First-principles data

tetragonal lanthanum cobalt phosphide oxide (space group P4/nmm, no. 129), double counting: fixed, kelvin: 600 by PBEsol+DMFT at 600 K with a fixed double counting => magnetic-ion character at the poorer band edge in DMFT, set to 0 if gapless or if a wide band determines the gap 0.0 %
LT-dimagnesium nickel tetrahydride by r2SCAN meta-GGA => mass density 2.77 g/cm^3, decomposition energy ΔE_d (compound minus competing phases) -58 meV/atom, cohesive energy of the solid 2.79 eV atom⁻¹ [experimental value: density 2.72 g/cm³]
Cs2HgNiCl6 (space group I4/mmm) by HSE06 hybrid DFT => theoretical electronic band gap 2.5 eV
Sr2Zn2SnN4 (space group R-3m) by r2SCAN meta-GGA => mass density 6.40 g/cm^3, cohesive energy of the solid 3.63 eV atom⁻¹
orthorhombic caesium tetrachlorocobaltate (space group Pnma, no. 62) by r2SCAN+U+rVV10 => largest site-resolved magnetic moment 2.56 Bohr magnetons, magnetic polarization J 0.00 T, energy by which FM order is favored over the best competing order -1 meV per magnetic atom [experimental value: ordered moment 1.7 μB (for Co, give or take 0.4, at 0.08 K, by neutron diffraction, on a single crystal)]
orthorhombic INZn2 (space group Pnma, no. 62) by HSE06 hybrid DFT => cell volume per atom 20 Å³ per atom
LiSbO3 (space group Pnna) by DFT (PBE) => cell volume per atom 11 Å³ per atom [experimental value: volume 10.78 Å³/atom (diffraction)]
LiH2PO4 (space group P42cm) by r2SCAN+D4 => mass density 2.23 g/cm^3, decomposition energy ΔE_d (compound minus competing phases) 36 meV/atom [experimental value: LiH2PO4 (Pna21): density 2.03 g/cm³]